First-principles data

| crystal | symmetry | system | method | remark | calculated energy band gap [eV] | experimental value |
|---|---|---|---|---|---|---|
| Pb₂Sn₂HgS₅ | Cm, #8 | +0.75% (010) biaxial strain | DFT (PBEsol) | - | 0.39 | - |
| CdZnSe₂ | Pmc2₁, #26 | - | DFT (r2SCAN) | - | 1.36 | CdZnSe2 (alloy, F-43m): band gap 2.1 eV (experimental value quoted from Adachi's 2009 compilation) |
| CoPt₂Pd | P1̄, #2 | - | hybrid DFT (HSE06) | - | 0.00 | - |
| MgSi₄ | I4/m, #87 | - | DFT (LDA) | - | 0.00 | - |
| Sn₂SeTe | Pmmn, #59 | - | SOGGA11 | - | 0.00 | - |
| wurtzite aluminum antimonide | - | -2.25% (0001) biaxial strain | DFT (LDA) | - | 0.86 | unstrained AlSb (F-43m): band gap 1.62 eV (300 K) |
| Mg₂SSe | R3̄m, #166 | +1% (0001) biaxial strain | GW (G0W0 from PBE) | - | 3.30 | - |
| BeHg4Se5 | I-4 | +1% biaxial strain in the (001) plane | hybrid DFT (HSE06) | - | 0.56 | - |
| Ti6Ga2C | P4/mmm | +2% uniaxial strain along [001], other dimensions held | DFT (r2SCAN) | - | 0.00 | - |
| Ga₅P₄Sb | I4̄m2, #119 | - | hybrid DFT (HSE06) | - | 1.47 | - |
| rutile GeO2 | P42/mnm | +1.5% shear strain between [001] and [100] | DD-r2SCANH | - | 4.69 | unstrained GeO2 (rutile, P42/mnm): band gap 4.6 eV |
| zinc-blende aluminum arsenide | - | - | r2SCAN0 | - | 2.95 | band gap 2.16 eV (cubic, indirect) |
| MnAlSn | Pnma, #62 | -1.6% (001) biaxial strain | hybrid DFT (HSE06) | doubtful: the k-points may have missed a band edge, or a crossing of bands | 1.87 | - |
| CoNi₃In₄ | Im3̄m, #229 | - | PBEsol+SOC | - | 0.00 | - |
| Co₂NiAl | P4/mmm, #123 | - | hybrid DFT (HSE06) | - | 0.00 | - |
| CaLa₂Cd₃ | P4/mmm, #123 | - | hybrid DFT (HSE06) | - | 0.00 | - |